First-principles data

We ran LDA on YGaF₆ (Fm-3m) and found that its calculated E_gap is 6.53 eV. We ran r2SCAN on Sr₂ZrAlO₆ (Fm-3m) and found that its intrinsic resistivity at 300 K is 33.8 μΩ cm. When Cu₂IrHg (P4/mmm) is calculated with MS-B86bl, the near-Fermi-level density of states (DOS, window half-width ≈ 0.2 eV) is 0.562 states/eV per atom and the mean Fermi speed is 4.508 10⁵ m/s. We ran PET-OMat-S (machine-learned potential) on Pd₂CuIn (P4/mmm) and found that its lowest ω_opt(Γ) (< 0 if imaginary) is 102.8 cm⁻¹. When InGaAsSb (Pmm2) (-4.5% uniaxial strain along [100], other dimensions held) is calculated with MACE-MPA-0+D3(BJ) (machine-learned potential) (remark: without LO-TO splitting), the ω_max(Γ) is 255 cm⁻¹. We ran HISS on SrZnGa₄ (P6/mmm) and found that its near-Fermi-level density of states (DOS, window half-width ≈ 0.2 eV) is 0.353 states/eV per atom. When Co₈RhPt (P4/m) is calculated with PET-OMat-S (machine-learned potential), the VRH shear modulus G is 83.68 GPa, the Young's modulus (Voigt–Reuss–Hill average) is 210.5 GPa, the maximum zone-centre vibrational frequency of the computational cell is 235.7 cm⁻¹, the alloy formation enthalpy from the I4/m parent compounds Co₄Pt and Co₄Rh is 0.549 meV/atom, the Poisson's ratio from the Hill-averaged bulk and shear moduli is 0.258 and the v_L (polycrystal) is 4.866 km/s. When Zr₄N₄At₃Br (Fmm2) is calculated with r²SCAN+SOC (remark: doubtful: it includes the strain energy of another functional's geometry), the formation energy is -1.58 eV atom⁻¹. We ran PBEsol on GeSi₇ (P-43m) (+2.4% uniaxial strain along [111]) and found that its mean atomic volume is 20.6 Å³ per atom. When CrWCl₄F₂ (P-1) is calculated with PBEsol, the mean atomic volume is 19.5 Å³ per atom. When Ba₂TaVN₆ (Amm2) is calculated with HSE06, the mean atomic volume is 16.6 Å³ per atom. We ran SevenNet-l3i5 (machine-learned potential) on FeRh₃Al₂ (P4/mmm) (-3% uniaxial strain along [100]) and found that its strain energy E_s is 3.155 meV/atom and its uniaxial stress σ (positive in tension) is -2.675 GPa. We ran SG4 on Zn3AlO4 (I-42m) and found that its near-Fermi-level density of states (DOS, window half-width ≈ 0.2 eV) is 0.104 states/eV per atom. When SnGe3S4 (Pm) is calculated with evGW0@PBEsol, the calculated E_g^dir is 1.714 eV. Experimentally, Ge0.75Sn0.25S (Pnma) has a smallest direct gap of 1.43 eV (nanostructure, diffuse reflectance). We ran LDA on ScNbV2P2 (I4mm) (remark: doubtful: it includes the strain energy of another functional's geometry) and found that its formation energy is -1.07 eV atom⁻¹. We ran MACE-MPA-0 (machine-learned potential) on ZrNb₂C₂ (R-3m) and found that its VRH shear modulus G is 113.6 GPa, its Young's modulus (Voigt–Reuss–Hill average) is 294.9 GPa, its elastic stiffness constant C11 is 439.6 GPa, its elastic stiffness constant C12 is 155.7 GPa, its elastic stiffness constant C13 is 150.4 GPa and its elastic stiffness constant C33 is 400.3 GPa.